DFT results

Q: What does r²SCAN give for C2FeLa (Cc)?
A: The mean atomic volume is 14 Å3/atom.

Task: estimate the GGA-PBEsol result for As4Au4Sr (I4/m) (remark: without LO-TO splitting).
Answer: top zone-centre optical mode 215 1/cm

Q: What does DD-r2SCANH give for BeSe4Zn3 (P-43m) (+1.5% uniaxial deformation along [001])?
A: The theoretical band gap E_g is 3.3 eV.

Q: What does PET-OMat-S (machine-learned potential) give for HgIn4Pd (P4/mmm)?
A: The formation enthalpy is -0.2 eV per atom.

Q: What does r2SCAN+rVV10 give for ReS4Sn (C2/m) (pressurized to 4 GPa) (remark: doubtful)?
A: The highest spin moment of any atom is 0.538 μB.

Task: estimate the r2SCAN+rVV10 result for BNi4Y (P6/mmm) (pressurized to 7.5 GPa).
Answer: near-Fermi-level density of states (DOS, window half-width ≈ 0.4 eV) 0.528 states/eV per atom

Q: What does MACE-MPA-0 (machine-learned potential) give for GaLuO3 (Pm-3m)?
A: The K_0 is 196 GPa.

Task: estimate the r²SCAN result for AgAlSiO4 (I-4).
Answer: m_e* 0.55 m₀

Q: What does LAK give for Nb2Se8TaW (P-6m2) (remark: doubtful: it includes the strain energy of another functional's geometry)?
A: The formation enthalpy is -0.8 eV per atom.

Q: What does GGA-PBEsol give for CdSe5Sn4 (I4/mmm)?
A: The mean atomic volume is 26 Å3/atom.

Task: estimate the GGA-PBEsol result for AsNi5V (P4/mmm) (remark: without LO-TO splitting).
Answer: top zone-centre optical mode 302 1/cm

Task: estimate the MACE-MPA-0 (machine-learned potential) result for Cs2H6MnNa (P-3m1).
Answer: K_0 22 GPa

Q: What does EAM (force field) give for AuPd4 (Immm)?
A: The elastic-constant Debye temperature T_D is 238.7 K.

Q: What does HSE06 give for ordered NaAl0.5Ga0.5S0.5Se1.5 (P1) (fixed Cu2AlGaSSe3 cell)?
A: The theoretical smallest valence-to-conduction band gap at the same k-point is 3.577 eV.

Task: estimate the PET-OMat-S (machine-learned potential) result for CuNb9 (Cmmm).
Answer: mean atomic volume 18 Å3/atom

Task: estimate the r²SCAN result for AlAsInN (Pmm2).
Answer: density ρ 5.253 g/cc, avg. NN distance r_NN 2.144 Å, lattice constant a 3.447 Å, lattice constant b 3.914 Å, unit-cell parameter c 5.407 Å and mean distance d_avg of the 4 nearest atoms from the N site 2.101 Å

Task: estimate the r²SCAN result for Ag4InY (Cmmm).
Answer: theoretical band gap E_g 0.0 eV

Task: estimate the SCAN+rVV10 result for Cr2Ru3Rh3Hg4 (Pmmm).
Answer: near-Fermi-level density of states (DOS, window half-width ≈ 0.4 eV) 0.807 states/eV per atom, spin polarization near E_F 11.89 % and highest spin moment of any atom 2.031 μB

Q: What does PET-OMat-S (machine-learned potential) give for Fe3CoPdCu (P3m1) (remark: without LO-TO splitting)?
A: The top zone-centre optical mode is 258 1/cm.

In the lab, AuNb3 (Pm-3n) shows a volume of 17.56 Å³/atom (diffraction).
Task: estimate the GGA-PBEsol result for AuNb3 (P4/nmm).
Answer: mean atomic volume 17 Å3/atom

Task: estimate the GGA-PBEsol result for HfRh (Pmma) (on the lattice of NbRh).
Answer: near-Fermi-level density of states (DOS, window half-width ≈ 0.4 eV) 0.674 states/eV per atom

Task: estimate the rVV10 result for C10H7Cl2NO3S (P-1) (remark: doubtful).
Answer: orientationally averaged effective hole mass (harmonic average) 4.075 m₀

Q: What does r²SCAN give for AuV (P4/mmm) (remark: not the ground state; doubtful)?
A: The near-Fermi-level density of states (DOS, window half-width ≈ 0.2 eV) is 1.217 states/eV per atom and the average Fermi velocity is 3.564 10⁵ m/s.

Task: estimate the HSE06 result for ordered Mg0.25Cd0.25Zn0.5Te0.25Se0.75 (Pm).
Answer: theoretical band gap E_g 1.3 eV